Calculated properties

C6H3Cl3 (space group C2/c) (-2.4% biaxial strain in the (001) plane) was studied in evGW@r2SCAN, where its calculated bandgap energy equals 6.95 eV.
Within N12, ordered HgS0.25Se0.5Te0.25 (space group R3m) (-0.75% (10-10) biaxial strain) is found to have an E_strain of 0.677 meV/atom and a mean in-plane stress (negative in compression) of -0.464 GPa.
Bi3CrNbO9 (space group P21) was studied in PBE+U, where its magnetization M equals 0.14 μB/atom.
Within DFT (LDA), C2H7N3S2 (space group P-1) (under 2 GPa) is found to have a calculated min. direct gap of 1.311 eV.
Within DFT (r2SCAN), Zn3P2O8 (space group P-1) (-1.5% uniaxial strain along [010]) is found to have an electron effective mass of 0.43 m₀.
CoPd3 (space group R-3m) was studied in PBEsol+DMFT, where its largest paramagnetic-state d-shell local moment at long times equals 1.840 Bohr magnetons, its largest equal-time local magnetic moment of any d shell equals 2.039 Bohr magnetons and its mass enhancement m*/m equals 3.283.
Within DFT (r2SCAN), AlCu2Y (space group Fm-3m) is found to have a mean atomic volume of 16.6 Å3/atom.
CaIrO3-type GeMnO3 was studied in LDA+U (remark: not the ground state), where its magnetization M equals 1.00 μB/atom.
Within DFT (r2SCAN), CeN (space group Fm-3m) (-1% biaxial strain in the (111) plane) (remark: doubtful) is found to have a DOS within ~0.2 eV of E_F of 1.140 states/eV per atom.
Within PBE0, BiCs3CuRb2Sb (space group R3m) is found to have a calculated min. direct gap of 2.105 eV.
Within DFT-PBEsol, Ca2CdO2I2 (space group C2/m) is found to have a mean atomic volume of 23.1 Å3/atom.
AuCNi3 (space group Pm-3m) was studied in RPA@PBEsol (remark: doubtful: it includes the strain energy of another functional's geometry), where its heat of formation equals 0.10 eV atom⁻¹.
Within DFT-PBEsol, AgCs3K2Sb2 (space group R-3m) (-1.2% (10-10) biaxial strain) is found to have a calculated min. direct gap of 1.473 eV.
Within DFT (r2SCAN), Co3Cr (space group Pmmm) (remark: doubtful) is found to have a K_0 of 210 GPa.
ScPtCo2 (space group P4/mmm) (spins up-up-down-down) was studied in WC, where its DOS within ~0.4 eV of E_F equals 1.280 states/eV per atom, its largest on-site spin moment equals 1.175 Bohr magnetons and its energy relative to the state initialized with parallel spins equals 21.21 meV per Co atom.
Within DFT (r2SCAN), AgNbSb3Ta (space group I212121) (lattice parameters set to CuTaNbSb3 values) is found to have a DOS within ~0.4 eV of E_F of 0.497 states/eV per atom.
Within MACE-MPA-0 (machine-learned potential), Y3BiO6 (space group R-3) (remark: without LO-TO splitting) is found to have a highest phonon wavenumber at q = 0 (without LO–TO splitting) of 527 cm^-1.
Ti2VW3 (space group P4/mmm) was studied in r2SCAN+SOC, where its mean atomic volume equals 15.4 Å3/atom.
C7H9NO2Se (space group P1) (uniaxial [001] strain of +2.4%) was studied in HSE06+D3, where its calculated min. direct gap equals 5.222 eV, its E_strain equals 0.501 meV/atom and its applied uniaxial stress (σ > 0 for tension) equals 0.654 GPa.
Within r2SCAN+D3(BJ), C2CuK2O6 (space group Fdd2) (under 3 GPa) is found to have a largest on-site spin moment of 0.667 Bohr magnetons.
Within r2SCAN0, chalcopyrite CuGaSe2 ([110], [001] shear strain component = +3.6%) is found to have a calculated min. direct gap of 2.176 eV. When unstrained CuGaSe2 (I-42d) is measured, the band gap is 1.7 eV (experimental value quoted from Samanta).
MnPdS3Se (space group Cm) (uniaxial [010] strain of +0.8%) was studied in rSCAN, where its calculated bandgap energy equals 0.00 eV.
Within rSCAN, ordered TiSe1.5Te0.5 (space group P-6m2) is found to have a DOS within ~0.4 eV of E_F of 0.558 states/eV per atom.
Within DFT (r2SCAN), CaIn2Se4 (space group P-42m) is found to have a K_0 of 29 GPa.